Calculated properties

When orthorhombic lanthanum zinc arsenide (LaZn$_3$As$_3$) (Pnma) is calculated with HSE06, the theoretical min. direct gap is 0.59 eV and the theoretical E$_g$^SOC is 0.37 eV.
We ran HSE06 on orthorhombic aluminum oxide (AlO) (Pnnm) and found that its theoretical min. direct gap is 3.15 eV.
When brownmillerite Sr$_2$ScGaO$_5$ is calculated with HSE06, the theoretical min. direct gap is 4.50 eV.
When monoclinic bismuth manganese scandium oxide (Bi$_4$Mn$_3$ScO$_{12}$) (C2) is calculated with HSE06, the theoretical min. direct gap is 2.71 eV, the mass density is 8.02 g cm⁻³ and the energy relative to the most stable decomposition products is 47 meV/atom.
We ran r2SCAN+U on beta-Zn2V2O7 (C2/m) and found that its theoretical min. direct gap is 2.63 eV.
When KIn(CN)4 (I41/a) is calculated with HSE06, the theoretical min. direct gap is 7.67 eV and the theoretical E$_g$^SOC is 7.56 eV.
When K4HfO4 (P-1) is calculated with HSE06, the theoretical min. direct gap is 4.42 eV and the theoretical E$_g$^SOC is 4.36 eV.
We ran r²SCAN on La3Ni2O7 (Cmcm) and found that its theoretical min. direct gap is 0.47 eV.
When rhombohedral manganese tungsten oxide (Mn$_3$WO$_6$) (R$\bar{3}$) is calculated with HSE06, the theoretical min. direct gap is 2.75 eV and the theoretical E$_g$^SOC is 2.67 eV.
When Cd2Sn2SbP3 (C2) is calculated with HSE06, the theoretical min. direct gap is 0.75 eV and the theoretical E$_g$^SOC is 0.68 eV.
When trigonal CdPdTeO$_6$ (P$\bar{3}$1c) is calculated with HSE06, the theoretical min. direct gap is 3.38 eV.
When sulvanite Cu3VS4 (P-43m) is calculated with HSE06, the theoretical min. direct gap is 2.38 eV.
When Dy3SbO3 (C2/m) is calculated with HSE06 (remark: 4f levels left out), the theoretical min. direct gap is 1.46 eV.
Measurements on In2Ge2O7 (C2/m) find a band gap of 4.43 eV. We ran HSE06 on monoclinic In$_2$Ge$_2$O$_7$ and found that its theoretical min. direct gap is 3.89 eV, its mass density is 5.67 g cm⁻³ and its energy relative to the most stable decomposition products is -27 meV/atom.
Measurements on BiInSe3 (alloy, R-3m) find a band gap of 0.85 eV (film, optical). When rhombohedral bismuth indium selenide (BiInSe$_3$) (R3m) is calculated with HSE06, the theoretical min. direct gap is 1.10 eV and the theoretical E$_g$^SOC is 0.50 eV.
When tetragonal Nd$_2$Be$_2$GeO$_7$ (P$\bar{4}$2$_1$m) is calculated with HSE06 (remark: 4f levels left out), the theoretical min. direct gap is 6.18 eV and the theoretical E$_g$^SOC is 6.16 eV.
When orthorhombic TbTeI (Pmmn) is calculated with HSE06+D3 (remark: 4f levels left out), the theoretical min. direct gap is 1.87 eV and the theoretical E$_g$^SOC is 1.58 eV.
When BiSnO2Cl (I4mm) is calculated with HSE06, the theoretical min. direct gap is 2.48 eV.
When orthorhombic BiBr$_2$F (Immm) is calculated with HSE06, the theoretical min. direct gap is 3.64 eV.
When monoclinic CdAlSbS (Cc) is calculated with r2SCAN+rVV10, the theoretical min. direct gap is 1.45 eV.
When monoclinic LiPH$_2$Se$_2$ (C2/m) is calculated with HSE06, the theoretical min. direct gap is 2.51 eV.
We ran r²SCAN on hexagonal ordered InTe$_{0.5}$Se$_{0.5}$ (P$\bar{6}$m2) and found that its theoretical min. direct gap is 0.46 eV.
When tetragonal ordered ZnSe$_{0.5}$S$_{0.5}$ (P$\bar{4}$m2) (without spin polarization) is calculated with r²SCAN, the theoretical min. direct gap is 2.17 eV.
When orthorhombic barium neodymium cobalt oxide (BaNd$_2$CoO$_5$) (Immm) is calculated with HSE06 (remark: 4f levels left out), the theoretical min. direct gap is 2.98 eV.